At the PBEsol+U level, Li2MoSe4 (Fd-3m) shows a compression modulus of 32 GPa. According to SevenNet-l3i5 (machine-learned potential), Al3CoTa2 (R-3m, No. 166) has a compression modulus of 169 GPa. At the r²SCAN+D3(BJ) level, Y2CI2 (P-3m1) shows a compression modulus of 37 GPa. According to PET-MAD-S 1.6 (machine-learned potential), Sn3Y5N8 (R-3m, No. 166) has a compression modulus of 125 GPa. According to MACE-MPA-0 (machine-learned potential), NiMo2As (P21/m, No. 11) has a compression modulus of 205 GPa. According to MACE-MPA-0 (machine-learned potential), YLaGeN2O2 (P3m1, No. 156) (remark: doubtful: the cell is unstable against strain in DFT) has a compression modulus of 106 GPa. According to r2SCAN meta-GGA, lonsdaleite (C) (P63/mmc) has a compression modulus of 451 GPa. Experiment gives C (diamond, Fd-3m) a bulk modulus of 446 GPa. According to MACE-MPA-0 (machine-learned potential), CuSrO6I (P-31c, No. 163) has a compression modulus of 79 GPa. According to HSE06 hybrid DFT, PdTiSi (Pnma, No. 62) has a compression modulus of 183 GPa. At the SevenNet-0 (machine-learned potential) level, Ir5RuMoTa (Pmm2, No. 25) shows a compression modulus of 314 GPa. According to DFT (PBEsol), MoAl2O6 (P-31m, No. 162) has a compression modulus of 249 GPa. At the DFT (PBEsol) level, MnRu2Co (I4/mmm) (remark: not the ground state) shows a compression modulus of 285 GPa. According to HSE06 hybrid DFT, rocksaline WMgN2 has a compression modulus of 288 GPa. According to SevenNet-0 (machine-learned potential), SrBaSbCl (R3m, No. 160) has a compression modulus of 38 GPa. At the HSE06 hybrid DFT level, Ca2CN2H2 (P-3m1, No. 164) (using the Sr2CN2H2 cell parameters) shows a compression modulus of 24 GPa. According to MACE-MPA-0 (machine-learned potential), NiCo2Rh (Pmm2, No. 25) has a compression modulus of 219 GPa. According to HSE06+D3, InSeS (C2/m, No. 12) has a compression modulus of 46 GPa. According to GFN1-xTB (tight binding), ZrPd7 (Fm-3m) (at 3 GPa) has a compression modulus of 153 GPa. According to MACE-MPA-0 (machine-learned potential), Fe6CGe2 (P-62m, No. 189) has a compression modulus of 164 GPa. According to DFT (PBEsol), Pt (Fm-3m) has a compression modulus of 289 GPa. When it is measured, the bulk modulus is 278.3 GPa (fcc). At the DFT (PBEsol) level, Fe5WSi4 (P4/mmm) shows a compression modulus of 275 GPa. At the MACE-MPA-0 (machine-learned potential) level, HfPtO4 (I41md) shows a compression modulus of 202 GPa. According to r2SCAN meta-GGA, Ru6AgNi (P2/m, No. 10) has a compression modulus of 265 GPa. At the MACE-MPA-0 (machine-learned potential) level, AuRhFe (P4/nmm, No. 129) shows a compression modulus of 158 GPa. According to SevenNet-l3i5+D3(BJ) (machine-learned potential), CrVO4-type AlPO4 has a compression modulus of 124 GPa. As measured, it has a bulk modulus of 118 GPa. At the r2SCAN meta-GGA level, AlCo2Nb (P4/mmm, No. 123) shows a compression modulus of 210 GPa. At the vdW-DF2 level, LaFAt2 (R3m, No. 160) shows a compression modulus of 21 GPa. According to PET-OMat-S (machine-learned potential), Nb2Pd2GeSi (Pmc21) has a compression modulus of 182 GPa. At the PET-OMat-S (machine-learned potential) level, Ni2Mn (C2/m, No. 12) shows a compression modulus of 138 GPa. According to MACE-MPA-0 (machine-learned potential), AlGa4As5 (I-4, No. 82) has a compression modulus of 68 GPa. At the DFT (PBEsol) level, ZrV2S (Cmcm) shows a compression modulus of 184 GPa. At the CHGNet 0.3.0 (machine-learned potential) level, GaCoF6 (R-3) shows a compression modulus of 37 GPa.